Computed values

compound	space group	case	theory	remark	calculated min. direct gap [eV]	measured
Hg4ICl7	Pm	-	HSE06@PBE	-	1.633	-
trigonal Mg2AsCl	No. 156	(0001) plane strained biaxially by +2.4%	GW (G0W0 from LDA)	-	2.090	-
trigonal ordered GaP0.5As0.5	No. 156	(0001) plane strained biaxially by +3%	HSE06@PBE	-	1.236	GaP0.5As0.5 (alloy, F-43m): smallest direct gap = 2.04 eV (polycrystal, 1e+17 carriers per cm³, 300 K, electroreflectance)
tetragonal Ba3ZrTi2O9	No. 99	-	HSE06	-	3.394	-
2H-ZnS	-	uniaxial strain ε = -0.5% along [0001]	HSE06@PBE	-	3.246	unstrained ZnS (2H, P63mc): band gap = 3.91 eV (2 K, gap at Gamma)
Al8P2As3Sb3	P3m1	-	PBE	-	0.153	-
lonsdaleite (C)	No. 194	(10-10) plane strained biaxially by -1.5%	GW (G0W0 from LDA)	-	6.476	unstrained C (diamond, Fd-3m): smallest direct gap = 7.02 eV (single crystal, 295 K, reflectance)
antifluorite Mg2Sn	-	at 6 gigapascals	PBE0	-	3.259	Mg2Sn (Fm-3m) at ambient pressure: smallest direct gap = 1.2 eV
orthorhombic ordered Hf0.5Zr0.5O2	No. 65	+3% strain along [001], no Poisson relaxation	HSE06@PBE	-	5.477	-
HgSiCS	P3m1	-	HSE06@PBE	doubtful: the step to a band edge, which was taken from another method's bands, may not hold here	1.207	-
Ge2SeS	Pmc21	+2.4% biaxial strain in the (001) plane	rev-vdW-DF2	-	1.244	unstrained Ge2SeS (alloy, Pnma): smallest direct gap = 1.38 eV (polarised absorption and photoreflectance)
monoclinic GeSi2N4	No. 6	-	optB88-vdW	-	4.047	-
orthorhombic ordered Sn0.5Ge0.5S	No. 31	at 8 gigapascals	GW (G0W0 from PBE)	-	1.126	-
tetragonal ordered Sc0.5Al0.5N	No. 115	-	GW (G0W0 from PBE)	-	4.093	-
TiGe	P63mc	on the lattice of SnGe	r2SCAN	-	0.814	-
CsKBr2	R-3m	at 2 GPa	PBE0@PBE	-	6.569	-
monoclinic SnPtS4	No. 12	-	PBE0@PBE	-	2.615	-
trigonal HgBe3S3Se	No. 156	-	PBE	-	1.222	-
tetragonal ordered W0.5Mo0.5O3	No. 103	uniaxial strain ε = +1.5% along [001]	PBEsol	-	0.813	-
monoclinic Sn2GeSiO8	No. 10	(001) plane strained biaxially by +3%	HSE06@PBE	-	2.919	-
monoclinic CdSnCl4	No. 12	-	HSE06	-	4.157	-
cubic PbTiO3	No. 221	-	HSEsol	-	2.732	-
tetragonal NaLiB2O4	No. 82	-3.6% strain along [110], no Poisson relaxation	PBE	-	7.056	-
orthorhombic RbBaI3	No. 62	-	PBEsol	-	3.564	-
BiScO3	P3m1	-	PBEsol	-	1.211	-
rhombohedral ordered Si0.5Ge0.5	No. 166	(0001) plane strained biaxially by -0.75%	optB88-vdW	-	0.443	-
Ga4Te2SeS	-	two-dimensional structure, both in-plane lattice constants changed by +2.4%	HSE06@PBE	-	2.127	-
rhombohedral ordered Ga0.5Al0.5N	No. 160	(0001) plane strained biaxially by +1%	HSE06@PBE	-	3.699	-
full-Heusler TaFe2Al	No. 225	-	GW (G0W0 from PBEsol)	doubtful: the step to a band edge, which was taken from another method's bands, may not hold here	0.615	-
NbS2Cl2	C2/m	-3.6% uniaxial strain along [001], other dimensions held	HSE06@PBE	-	2.220	-
ReO3-type AlF3	-	(001) plane strained biaxially by -2%	revPBE	-	8.812	unstrained AlF3 (R-3c): band gap = 11.0 eV (approximate value)
monoclinic Ga7P4Sb3	No. 8	-	HSE06@PBE	-	0.830	-